Calculations on PbSi₄Ge₅ [R3m] with PBE yield a mass per unit volume of 4.734 g/cm³, a mean distance to the closest neighbouring atom of 2.463 Å, a cell length a of 4.051 Å, a unit-cell parameter c of 50.54 Å and a ⟨d⟩ from the Pb site to its 4 NNs of 2.670 Å. With PW91, we obtain for CsCuI3 [P63/mmc] a density of states within about 0.2 eV of the Fermi energy of 0.742 states/eV per atom. Calculations on CdB4Ge [Pmmm] with PET-MAD-S 1.6 (machine-learned potential) yield a formation energy per atom of 0.6 eV atom⁻¹. Calculations on TiNbGa₂ [Pmmm] (-0.75% biaxial strain in the (001) plane) with PBEsol (remark: doubtful) yield a ⟨σ_∥⟩ (tension positive) of -2.150 GPa. With PBE, we obtain for Cr₄Sn₂CN [P3̄m1] a density of states within about 0.2 eV of the Fermi energy of 0.812 states/eV per atom, a spin polarisation of the electronic states near the Fermi level of -15.97 % and a largest local magnetic moment (spin contribution) of 0.938 μB. Calculations on a nanosheet of ZrSeTe (on the lattice of MoSeTe) with PW91 yield a density of states within about 0.2 eV of the Fermi energy of 1.049 states/eV per atom. With PBEsol, we obtain for TiBiFe₂O₆ [R3] (+4.5% biaxial strain in the (0001) plane, other dimensions held) a theoretical band gap of 0.0 eV. Calculations on a sheet of GeBi2STe3 with LDA yield a mean distance to the closest neighbouring atom of 2.911 Å, a separation of the outermost nuclei along the surface normal of 10.54 Å, a cell length a of 4.140 Å and a ⟨d⟩ from the Bi site to its 6 NNs of 2.973 Å. With PBEsol, we obtain for TaNb₂MoCo₈ [R3m] (-1% biaxial strain in the (0001) plane) a strain along the (0001) plane normal of 0.702 %. With r²SCAN, we obtain for La3MnO6 [Cmc21] a net magnetization of 0.4 Bohr magnetons per atom. With PBE, we obtain for YSc₆AlN₈ [C2/m] a formation energy per atom of -1.7 eV atom⁻¹. Calculations on MgB₂I₈ [P3̄m1] with PBE+D3(BJ) yield a CBM effective mass of 0.40 m_e. Calculations on cubic SrTiO₃ (-3% biaxial strain in the (111) plane) with PBEsol yield a directionally averaged hole effective mass (harmonic mean) of 1.100 m_e, an E_strained − E_unstrained of 26.96 meV per atom and a ⟨σ_∥⟩ (tension positive) of -12.35 GPa. With PBE, we obtain for Nb3NiZn [I4mm] (-1.6% uniaxial strain along [100]) an average volume per atom of 16 Å³ per atom. Calculations on half-Heusler NiMnSb with PW91 yield a density of states within about 0.2 eV of the Fermi energy of 0.270 states/eV per atom, a ⟨v_F⟩ of 7.545 10⁵ m/s, a spin polarisation of the electronic states near the Fermi level of 84.44 % and a largest local magnetic moment (spin contribution) of 3.761 μB. Experimentally, it has an ordered moment of 3.85 μB (half-Heusler, for Mn, spin moment only, XMCD sum rules). With PBEsol, we obtain for Zr2Cu [I4/mcm] a formation energy per atom of -0.1 eV atom⁻¹. Experiment gives Zr2Cu (I4/mmm) a formation enthalpy of -33 kJ/mol (by calorimetry). Calculations on La₂MnFeO₆ [R3̄] (+2% uniaxial strain along [0001], other dimensions held) with PET-OMat-S (machine-learned potential) (remark: not the ground state) yield an E_strained − E_unstrained of 3.526 meV per atom and a σ_uniaxial (tensile > 0) of 4.498 GPa. With SevenNet-0 (machine-learned potential), we obtain for Fe5Ni3 [Cmmm] (remark: without LO-TO splitting) an ω_max(Γ) of 306 1/cm. Calculations on SiGeAs2O [P21] with SevenNet-l3i5 (machine-learned potential) (remark: doubtful: it relaxed to a cell whose proportions differ from the given one's by over 8%) yield an average volume per atom of 21 Å³ per atom. With LDA, we obtain for Mg₃Zn₅O₈ [Amm2] a theoretical lowest direct band-gap energy E_dir of 1.488 eV. With r²SCAN, we obtain for Sn₂Ge₃SiN₈ [Cm] a directionally averaged hole effective mass (harmonic mean) of 0.849 m_e. With PBE, we obtain for Si₂GeSn [P3m1] (remark: without LO-TO splitting) an ω_max(Γ) of 370 1/cm. With PET-OMAD-S (machine-learned potential), we obtain for a sheet of Hf2Ti2S4TeSe3 (+0.75% uniaxial strain along a shortest lattice vector) an E_strained − E_unstrained of 0.371 meV per atom and a σ_2D (uniaxial, tensile positive) of 0.441 N/m. Calculations on SnSi3Ge4 [Amm2] (-3% biaxial strain in the (010) plane) with PET-OMAD-S (machine-learned potential) yield an average volume per atom of 22 Å³ per atom.